First-principles data

trigonal Ga3 In1 Te4 in P3m1 (+1.5% axial strain in the [1-100] direction) was studied in r2SCAN+D4, where its volume equals 32.2 Å³ per atom.
Within HSE06@PBE, a nanosheet of platinum diselenide (in-plane uniaxial ε = +2%, ⊥ shortest lattice translation) is found to have a theoretical bandgap of 1.81 eV.
Within DFT-PBE, tetragonal Cd1 Cl6 Cs2 Pb1 in P4/mmm is found to have a harmonic mean of the directional hole effective masses of 0.245 m0.
Within DFT-PBE, monoclinic As2 Ga3 P1 in Cm (-1% axial strain in the [010] direction) is found to have a longest As bond length in the first coordination shell of 2.493 Å and a mean lateral strain ε_lat of 0.214 %.
Within PBE0@PBE, WMoSSe3 in P3m1 (+1% biaxial strain in the (0001) plane) is found to have a theoretical smallest direct gap of 2.633 eV.
Within DFT-PBEsol, TiCuAl2 in Imm2 is found to have an electronic density of states near the Fermi level (within about 0.2 eV) of 0.880 states/eV per atom, an avg. Fermi velocity v_F of 3.284 10⁵ m/s and a maximum site-projected spin moment of 0.000 Bohr magnetons.
Within DFT-PBE, rock-salt scandium phosphide (pressure: 4 GPa) (remark: without LO-TO splitting) is found to have an ω_max(Γ) of 326 cm-1.
Within PET-OMAD-S (machine-learned potential), pyrite-type palladium diselenide (biaxially strained by +1.5% in the (110) plane) is found to have a volume of 19.6 Å³ per atom. In experiments on unstrained PdSe2 (Pbca), the volume is 21.20 Å³/atom (diffraction).
trigonal Cd1 O4 Zn3 in P3m1 was studied in DFT-PBE, where its a equals 3.350 Å, its length of lattice vector c equals 11.03 Å, its density equals 5.770 g cm⁻³ and its mean nearest-neighbour (NN) spacing equals 2.015 Å.
Tm2Co3Ga9 in Cmcm was studied in DFT-PBE, where its volume equals 15.7 Å³ per atom.
Within PET-MAD-S 1.6 (machine-learned potential), rhombohedral Al2 B1 In1 P4 in R3m (keeping the InAl2BAs4 lattice) is found to have a lowest optical phonon frequency at Γ (imaginary shown as negative) of 65.64 cm-1.
Within DFT-PBE, orthorhombic Co6 Ga5 Sc3 in Pmmn is found to have a net spin moment of 0.02 μB per atom.
trigonal Al1 Ga2 N3 in P3m1 (-1.5% axial strain in the [11-20] direction) was studied in r2SCAN+D3(BJ), where its harmonic mean of the directional hole effective masses equals 0.505 m0, its E_strain equals 2.640 meV atom⁻¹ and its σ_uniaxial (tensile > 0) equals -4.753 GPa.
MgCd4ZnTe6 in Cm (-0.5% biaxial strain in the (001) plane) was studied in DFT (r2SCAN), where its theoretical bandgap equals 1.44 eV.
Within rSCAN, trigonal Al3 As2 P1 in P3m1 is found to have a theoretical bandgap of 1.71 eV.
Within PET-OMAD-S (machine-learned potential), tetragonal Ga1 In2 P3 in I-4m2 is found to have a formation enthalpy of -0.25 eV per atom.
A sheet of Zr2Se3S3 (+2% biaxial strain in its plane) was studied in DFT (LDA), where its E_strain equals 6.593 meV atom⁻¹ and its avg. in-plane σ_2D (tension > 0) equals 2.220 N/m.
Within DFT-PBEsol, tetragonal N2 Ti1 Zr1 in P4/mmm is found to have a formation enthalpy of -1.88 eV per atom.
Within MACE-MPA-0 (machine-learned potential), tetragonal Cd1 Cl6 Cs2 Sn1 in P4/mmm (remark: without LO-TO splitting) is found to have an ω_max(Γ) of 234 cm-1.
Within DFT-PBEsol, K4Cl3Br in R-3m (remark: without LO-TO splitting) is found to have an ω_max(Γ) of 188 cm-1.
Within DFT-PBE, Fe2IrPd in P4/mmm (+1.6% biaxial strain in the (001) plane, other dimensions held) is found to have a net spin moment of 0.00 μB per atom.
Within PBE+U, monoclinic K2 Ni3 O12 Se4 in C2/m is found to have a maximum site-projected spin moment of 1.800 Bohr magnetons.
Within SevenNet-l3i5 (machine-learned potential), tetragonal Ge2 Ni2 Th1 in I4/mmm (biaxially strained by -0.75% in the (001) plane) (remark: without LO-TO splitting) is found to have an ω_max(Γ) of 233 cm-1.
Within PBEsol+U, tetragonal Ba2 O6 Ti1 Zr1 in P4/mmm (-1% axial strain in the [100] direction) (remark: doubtful) is found to have a harmonic mean of the directional hole effective masses of 1.253 m0.